Task: estimate the PBE result for L12 Ni₃Ga.
Answer: electronic density of states near the Fermi level (within about 0.2 eV) 0.872 states/eV per atom, mean carrier speed at the Fermi energy 2.437 10⁵ m/s, spin polarisation in the vicinity of the Fermi level -44.59 % and largest local magnetic moment (spin contribution) 0.285 μ_B

Task: estimate the PBE result for orthorhombic lanthanum gallate (Imma) (+1.5% uniaxial strain along [001]).
Answer: energy difference ΔE with respect to the unstrained lattice 1.955 meV per atom and stress along the uniaxial loading direction (positive for tension) 3.590 GPa

Q: What does PBEsol give for an isolated sheet of CoOCl (remark: doubtful)?
A: The electronic density of states near the Fermi level (within about 0.2 eV) is 0.186 states/eV per atom.

Q: What does PBEsol give for hexagonal CsYO₂ (P6₃/mmc)?
A: The calculated band gap is 2.8 eV.

Q: What does PBEsol give for orthorhombic Sr₂GaMnO₅F (Pmmm) (remark: not the ground state)?
A: The mean atomic volume is 11 Å³/atom.

Q: What does PET-OMAD-S (machine-learned potential) give for cubic Rb₃Bi (Fm3̄m) (+1.6% uniaxial strain along [110])?
A: The mean atomic volume is 44 Å³/atom.

Q: What does HSE06@PBE give for tetragonal SrAgSF (P4/nmm)?
A: The calculated band gap is 2.3 eV.

Q: What does MACE-MPA-0 (machine-learned potential) give for cubic TaMo₃C₄ (Pm3̄m) (remark: without LO-TO splitting)?
A: The highest phonon wavenumber at q = 0 (without LO–TO splitting) is 396 cm⁻¹.

Q: What does PET-MAD-S 1.6 (machine-learned potential) give for trigonal Ga₃Al₃N₅P (P3m1)?
A: The mean atomic volume is 12 Å³/atom.

Task: estimate the PET-OMat-S (machine-learned potential) result for tetragonal hafnium silicate (P4/mmm).
Answer: mean atomic volume 10 Å³/atom
Experiment gives HfSiO4 (I41/amd) a volume of 10.73 Å³/atom (diffraction).

Q: What does PBE give for rhombohedral Cd₂AsCl (R3̄m)?
A: The electronic density of states near the Fermi level (within about 0.2 eV) is 0.208 states/eV per atom and the mean carrier speed at the Fermi energy is 5.641 10⁵ m/s.

Q: What does PBEsol give for orthorhombic MnCu₃ (Cmmm) (-0.75% uniaxial strain along [010]) (remark: not the ground state)?
A: The a-axis lattice constant is 5.184 angstrom, the lattice parameter b is 7.098 angstrom, the unit-cell parameter c is 2.591 angstrom, the mass density is 8.554 g/cm^3, the average nearest-neighbor distance is 2.551 angstrom and the shortest center-to-vertex distance in the Cu coordination polyhedron is 2.551 angstrom.

Q: What does PBE give for hexagonal gallium nitride (-2% biaxial strain in the (0001) plane)?
A: The electron band mass is 0.17 m_0.
Measurements on unstrained GaN (wurtzite, P63mc) find an electron mass of 0.2 m_e (300 K).

Task: estimate the CHGNet 0.3.0 (machine-learned potential) result for tetragonal MnFePt₆ (P4/mmm) (+1.5% biaxial strain in the (100) plane).
Answer: mean atomic volume 15 Å³/atom

Task: estimate the SevenNet-l3i5 (machine-learned potential) result for cubic Mn₆AlIn (Pm3̄).
Answer: B0 128 GPa

Q: What does PET-OMAD-S (machine-learned potential) give for rhombohedral Ge₇Si₃ (R3m)?
A: The Voigt–Reuss–Hill shear modulus is 43.00 GPa, the VRH-averaged elastic modulus E is 107.3 GPa, the ν_VRH is 0.247, the Vickers hardness (empirical model) is 6.493 GPa, the polycrystalline longitudinal sound velocity is 5.331 km s⁻¹ and the transverse wave speed cT in a polycrystalline solid is 3.089 km s⁻¹.